DFT results

Q: What does PET-OMat-S (machine-learned potential) give for the tantalum niobium carbide Ta3NbC5 (No. 8)?
A: The formation energy is -0.2 eV per atom.

Task: estimate the HSE06 result for Sc2SbS (No. 160) (remark: doubtful: it includes the strain energy of another functional's geometry).
Answer: formation energy -1.5 eV per atom

Task: estimate the GGA-PBEsol result for Nb3W3Ga2 (R32).
Answer: formation energy -0.1 eV per atom

Q: What does r²SCAN give for intermetallic TaPd2Au6 (No. 12)?
A: The formation energy is -0.1 eV per atom.

Q: What does HSE06 give for La2Ru5Si4 (Fmmm)?
A: The formation energy is -1.0 eV per atom.

Task: estimate the MACE-MPA-0 (machine-learned potential) result for intermetallic MgZrZn2 (No. 123).
Answer: formation energy -0.2 eV per atom

Task: estimate the GGA-PBEsol result for the magnesium mercury sulfide MgHg2S3 (No. 8).
Answer: formation energy -0.6 eV per atom

Task: estimate the OFR2 result for intermetallic HfMn2 (No. 194) (remark: doubtful: it includes the strain energy of another functional's geometry).
Answer: formation energy -0.3 eV per atom
As measured, it has a formation enthalpy of -60.9 kJ/mol (powder, high-temperature direct synthesis calorimetry).

Q: What does HSE06 give for Zr2TiSiO8 (Pm)?
A: The formation energy is -3.1 eV per atom.

Task: estimate the r²SCAN+rVV10 result for the platinum tantalum niobium telluride PtTaNbTe6 (No. 8).
Answer: formation energy -0.4 eV per atom

Q: What does r²SCAN give for intermetallic PtZnIn (No. 216)?
A: The formation energy is -0.5 eV per atom.

Q: What does r²SCAN give for Cs2CdGeS3O (No. 1)?
A: The formation energy is -1.2 eV per atom.